First-principles data

At the PBE level, TaMoN2 (P-6m2) (at 2 GPa) shows an average volume per atom of 10.4 Å³/atom.
Experimentally, MoS2 (R3m) has a volume of 17.61 Å³/atom (diffraction). According to r2SCAN+rVV10, 3R-MoS2 has an average volume per atom of 18.0 Å³/atom.
According to PBE, ordered In0.2Al0.8P (R3m) has an average volume per atom of 21.9 Å³/atom.
Measurements on ScF3 (Pm-3m) find a volume of 16.15 Å³/atom (300 K, diffraction). According to PET-MAD-S 1.6+D3(BJ) (machine-learned potential), rhombohedral ScF3 (R-3c) has an average volume per atom of 15.1 Å³/atom.
At the PBEsol level, VPb3 (Pm-3n) shows an average volume per atom of 25.6 Å³/atom.
In experiments on unstrained Sr2ZnN2 (I4/mmm), the volume is 19.24 Å³/atom (diffraction). At the PET-OMAD-S+D3(BJ) (machine-learned potential) level, Sr2ZnN2 (I4/mmm) (+2% biaxial strain in the (100) plane) shows an average volume per atom of 18.3 Å³/atom.
At the PBE level, Cu2ScGaO4 (P-3m1) shows an average volume per atom of 12.2 Å³/atom.
At the PBE+D4 level, Ga4Al3N4As3 (Cm) shows an average volume per atom of 15.2 Å³/atom.
At the LDA level, In2AsSb (P-4m2) shows an average volume per atom of 30.5 Å³/atom.
At the PBE+U level, Ni2SbO5 (I4_1/amd) shows an average volume per atom of 13.3 Å³/atom.
At the MACE-MPA-0 (machine-learned potential) level, SnSiGe2 (R-3m) shows an average volume per atom of 25.2 Å³/atom.
In experiments on unstrained GeO2 (P42/mnm), the volume is 9.22 Å³/atom (diffraction). At the PBE level, rutile GeO2 (+1% (001) biaxial strain) shows an average volume per atom of 9.9 Å³/atom.
Experiment gives unstrained BaZrO3 (Pm-3m) a volume of 14.73 Å³/atom (diffraction). At the PBEsol level, BaZrO3 (I4/mcm) (-1% strain applied along the [001] axis) shows an average volume per atom of 14.6 Å³/atom.
At the PET-OMat-S (machine-learned potential) level, RuCuAl6 (P-6m2) shows an average volume per atom of 15.5 Å³/atom.
At the LAK level, K2NiF4-type Sr2MoO4 (at p = 4 GPa) shows an average volume per atom of 14.1 Å³/atom.
According to PBE+D4, GaAlAsSb (R3m) has an average volume per atom of 25.7 Å³/atom.